PBE run on orthorhombic Al6NbTi (space group Cmmm) finished: lattice constant a = 5.440 Å, lattice constant b = 8.644 Å, lattice constant c = 5.440 Å, density = 3.929 g/cm³, mean distance to the nearest neighbour = 2.714 Å, shortest distance from Nb to its first shell of neighbours = 2.720 Å
PBEsol run on monoclinic ordered Ta0.5Nb0.5P (space group Cm) finished: lattice constant a = 11.78 Å, lattice constant b = 3.311 Å, lattice constant c = 9.961 Å, density = 8.980 g/cm³, mean distance to the nearest neighbour = 2.515 Å, β of the conventional cell = 106.4 °
PBE+U run on Rb2KNi2O4 (space group Cmcm) finished: lattice constant a = 6.245 Å, lattice constant b = 9.689 Å, lattice constant c = 10.83 Å
PBEsol run on tetragonal IrRu (space group P4/mmm), (001) in-plane biaxial strain of +0.75% finished: lattice constant a = 2.704 Å, lattice constant c = 3.780 Å, density = 17.62 g/cm³, mean distance to the nearest neighbour = 2.689 Å, shortest distance from Ru to its first shell of neighbours = 2.689 Å, longest distance from Ru to its first shell of neighbours = 2.704 Å
PBE run on tetragonal ordered Zn0.5Hg0.5La2Se4 (space group I-4), (001) in-plane biaxial strain of +2% finished: lattice constant a = 10.19 Å, lattice constant c = 8.907 Å, density = 5.218 g/cm³, mean distance to the nearest neighbour = 2.749 Å, shortest distance from Hg to its first shell of neighbours = 2.737 Å, longest distance from Hg to its first shell of neighbours = 2.737 Å
PBEsol run on Pt4Ni2Ge2Si (space group Amm2), -2% biaxial strain in the (001) plane finished: lattice constant a = 3.440 Å, lattice constant b = 10.87 Å, lattice constant c = 6.596 Å, density = 14.42 g/cm³, mean distance to the nearest neighbour = 2.394 Å, shortest distance from Si to its first shell of neighbours = 2.394 Å
PBEsol run on rhombohedral lithium hexafluorophosphate (space group R-3) finished: lattice constant a = 4.916 Å, lattice constant c = 12.67 Å, density = 2.854 g/cm³, mean distance to the nearest neighbour = 1.677 Å; vs experiment: a = 4.932, c = 12.65 Å (rhombohedral, hexagonal axes), density = 2.84 g/cm³
PBE run on tetragonal InCo4Dy7Ge12 (space group P4/m) finished: lattice constant a = 10.38 Å, lattice constant c = 4.207 Å; vs experiment: a = 10.352, c = 4.178 Å (293 K, diffraction)
PBEsol run on trigonal Al4In2N5P (space group P3m1), (0001) in-plane biaxial strain of -1% finished: lattice constant a = 3.319 Å, lattice constant c = 16.70 Å, density = 4.571 g/cm³, mean distance to the nearest neighbour = 1.953 Å, shortest distance from Al to its first shell of neighbours = 1.862 Å, longest distance from Al to its first shell of neighbours = 1.996 Å
PBEsol run on orthorhombic ZnNa2Br4 (space group Pnma) finished: lattice constant a = 14.42 Å, lattice constant b = 8.526 Å, lattice constant c = 6.699 Å, density = 3.475 g/cm³, mean distance to the nearest neighbour = 2.551 Å, shortest distance from Na to its first shell of neighbours = 2.917 Å; vs experiment: a = 14.463, b = 8.53, c = 6.766 Å (diffraction, on the paper's own axes)
PBE run on tetragonal ordered BaZr0.5Ti0.5O3 (space group P4/mmm), (001) in-plane biaxial strain of -4.5% finished: lattice constant a = 3.966 Å, lattice constant c = 8.499 Å, density = 6.332 g/cm³, mean distance to the nearest neighbour = 2.156 Å, shortest distance from O to its first shell of neighbours = 1.983 Å, longest distance from O to its first shell of neighbours = 2.224 Å
PBEsol run on CdZn4S5 (space group R3m) finished: lattice constant a = 3.843 Å, lattice constant c = 47.60 Å, density = 4.371 g/cm³, mean distance to the nearest neighbour = 2.337 Å